RbBiGeS4 (P21/c); PBE+D3; average volume per atom 27 Å3/atom; vs lab value: volume = 27.41 Å³/atom (153 K, diffraction)
C15 GdPt2; LAK; spin moment at the Gd site 7.14 Bohr magnetons
Tl2CdSnSe4 (I-42m); HSE06; computed E_g 1.3 eV; vs lab value: band gap = 1.39 eV (optical)
cementite (Fe3C) (Pnma), on the r2SCAN structure; RPA; atomisation energy per atom 4.89 eV/atom
body-centered cubic sodium; BLYP; average volume per atom 37 Å3/atom; vs lab value: volume = 37.98 Å³/atom (78 K, diffraction)
Ba2V2Te2O11 (P21/m), on the r2SCAN structure; HSE06; computed minimum vertical gap between the valence and conduction bands 4.61 eV
MnNi (P4/mmm); PBE0; average volume per atom 13 Å3/atom; vs lab value: volume = 11.89 Å³/atom (diffraction)
rhombohedral Sb2Te3 (R-3m); PBE+D3; unit-cell parameter a 4.273 Å; c-axis length 29.932 Å; vs lab value: a = 4.264, c = 30.458 Å (trigonal, quintuple-layer structure)
AgAsSe2 (R-3m); OFR2; formation enthalpy -0.1 eV/atom; vs lab value: AgAsSe2 (phase not stated): formation enthalpy = -54.4 kJ/mol (298 K, EMF)
monoclinic lanthanum vanadate; r2SCAN+D4 (remark: the highest polar mode's); frequency of the q = 0 transverse optical mode 889 cm-1
Hg7InS6Cl5 (P-1); revPBE+D3; unit-cell parameter a 7.441 Å; b-axis length 10.269 Å; c-axis length 13.787 Å; interaxial angle alpha 108.62 °; β angle 105.28 °; γ 93.85 °
MnGeO3 (Pbca); r2SCANh; formation enthalpy -2.0 eV/atom
rock-salt RbBr (Fm-3m); HSE06; computed minimum vertical gap between the valence and conduction bands 5.38 eV; vs lab value: band gap = 7.4 eV (rocksalt)
ThMn12-type titanium beryllide; PBEsol; bulk modulus K 129 GPa; vs lab value: bulk modulus = 117 GPa
zirconium silicon sulfide (P4/nmm); vdW-DF3-opt2 (remark: without LO-TO splitting); highest optical phonon frequency at Γ 344 cm-1; vs lab value: highest zone-centre phonon = 347 cm⁻¹ (tetragonal PbFCl-type, single crystal, 300 K, Raman spectroscopy)
magnetite (iron(II,III) oxide) (Fd-3m); HSEsol; average volume per atom 10 Å3/atom; vs lab value: volume = 10.60 Å³/atom (298 K, diffraction)
rock-salt potassium fluoride; PET-OMat (a learned potential that was trained on PBE), at its own relaxed structure and not DFT's; average volume per atom 20 Å3/atom; vs lab value: volume = 19.11 Å³/atom (diffraction)
chalcopyrite CdGeAs2 (I-42d); vdW-DF2; formation enthalpy -0.1 eV/atom; vs lab value: formation enthalpy = -64.8 kJ/mol
B19 TiPd (Pmma); revTPSS; unit-cell parameter a 4.547 Å; b-axis length 2.763 Å; c-axis length 4.838 Å; vs lab value: a = 4.55 Å (powder, X-ray diffraction, on the paper's own axes)
Eu2ZnGe2OS6 (P-421m); HSE06+D3; unit-cell parameter a 9.292 Å; c-axis length 6.083 Å; vs lab value: a = 9.397, c = 6.159 Å (powder XRD)
platinum (Fm-3m); HSE06+D3; magnetization M 0.5 μB/atom
vacancy-ordered double perovskite rubidium hexabromotellurate (Fm-3m); revPBE; average volume per atom 43 Å3/atom
palmierite-type barium orthovanadate; r2SCAN+D4 (remark: without LO-TO splitting); highest optical phonon frequency at Γ 875 cm-1
gallium tribromide (P21/c); PET-OMat (a learned potential that was trained on PBE), at its own relaxed structure and not DFT's; formation enthalpy -0.8 eV/atom; vs lab value: GaBr3 (phase not stated): formation enthalpy = -92.4 kcal/mol (298 K)
Zn2P2S6 (C2/m); rev-vdW-DF2; formation enthalpy -0.4 eV/atom
Nb2AlC MAX phase (P63/mmc); vdW-DF-cx (remark: without LO-TO splitting); highest optical phonon frequency at Γ 649 cm-1
calcite calcium carbonate; LDA (remark: of the electrons alone, at long wavelengths); index of refraction (n) 1.69; birefringence Δn 0.194; vs lab value: refractive index = 1.6 (calcite, approximate), size of the birefringence = 0.172 (chalk pigment)
dichromium nitride (P-31m); MS2; formation enthalpy -0.4 eV/atom; vs lab value: formation enthalpy = -30.5 kcal/mol, or -0.441 eV/atom (298 K)
cubic Laves phase yttrium dialuminide; LAK; elastic stiffness constant C33 195 GPa; elastic stiffness constant C44 63.5 GPa; elastic stiffness constant C66 63.5 GPa
rock-salt cesium hydride (Fm-3m); BEEF-vdW; G (polycrystalline average) 6.57 GPa; Young's modulus (isotropic average) 15.7 GPa; polycrystalline Poisson's ratio ν 0.195; elastic stiffness constant C11 19.9 GPa; elastic stiffness constant C12 2.9 GPa; elastic stiffness constant C13 2.9 GPa
Fe2VSn (Fm-3m); B3LYP; average volume per atom 15 Å3/atom; vs lab value: volume = 13.23 Å³/atom (diffraction)
aragonite-type strontium carbonate; r2SCAN; unit-cell parameter a 5.997 Å; b-axis length 5.114 Å; c-axis length 8.422 Å; vs lab value: a = 6.027, b = 5.107, c = 8.414 Å (diffraction, on the paper's own axes)